Benchmark for perovskite LaZrO2N

### Band gap
| source | value | notes |
|---|---|---|
| lab | 2.8 eV | - |
| r2SCAN meta-GGA | 2.06 eV | calculated |
| HSE06 hybrid DFT | 2.84 eV | calculated |
| DD-RSH-CAM with spin-orbit coupling | 3.18 eV | calculated |
| r2SCAN+rVV10 | 2.03 eV | calculated |
| DFT (PBE) | 1.72 eV | calculated |
| GW (G0W0 from r2SCAN) | 3.07 eV | calculated |
| G0W0 with spin-orbit coupling | 3.05 eV | calculated |